First-principles data

VS [Pnma]; TM; electronic density of states near the Fermi level (within about 0.2 eV): 0.895 states/eV per atom
PdAuIn(11-20) surface [No. 166], t_film = 4.4 Å; r²SCAN; electronic density of states near the Fermi level (within about 0.2 eV): 0.525 states/eV per atom
Ti2TaMo3(11-20) surface [No. 156], t_film = 9.1 Å; PBEsol; electronic density of states near the Fermi level (within about 0.2 eV): 1.114 states/eV per atom
Pt3Cu4(101) surface [No. 139], t_film = 8.2 Å; HSEsol; electronic density of states near the Fermi level (within about 0.2 eV): 0.441 states/eV per atom
Mg5Zr4 [I4/mmm], (110) surface, 13.9 Å film; PBEsol; electronic density of states near the Fermi level (within about 0.2 eV): 1.217 states/eV per atom
NbCo2(10-10) surface [No. 194], t_film = 12.2 Å; r²SCAN; electronic density of states near the Fermi level (within about 0.2 eV): 0.951 states/eV per atom; spin polarisation near the Fermi level: -26.44 %; highest spin magnetic moment among all atomic sites: 1.950 μB
Nb4NiP(101) surface [No. 124], t_film = 7.7 Å; SCAN+rVV10; electronic density of states near the Fermi level (within about 0.2 eV): 0.944 states/eV per atom
TaRu3 [P63/mmc]; vdW-DF-cx; electronic density of states near the Fermi level (within about 0.2 eV): 1.218 states/eV per atom
CaZnPb, slab model of the (10-10) surface, thickness ~12 Å, Hg replacing the outermost Zn atoms; mBEEF; electronic density of states near the Fermi level (within about 0.2 eV): 0.499 states/eV per atom
CaLa4Zn5 [No. 123]; vdW-DF2; electronic density of states near the Fermi level (within about 0.2 eV): 0.955 states/eV per atom
CoTi2S4 [C2/m], (001) surface, 10.2 Å film; r²SCAN; electronic density of states near the Fermi level (within about 0.2 eV): 0.542 states/eV per atom
UCu2Si2 [No. 139]; HSE06; electronic density of states near the Fermi level (within about 0.2 eV): 0.330 states/eV per atom; spin polarisation near the Fermi level: 55.09 %; highest spin magnetic moment among all atomic sites: 2.383 μB [experimental value: ordered moment 2 μB (for U, neutron powder diffraction)]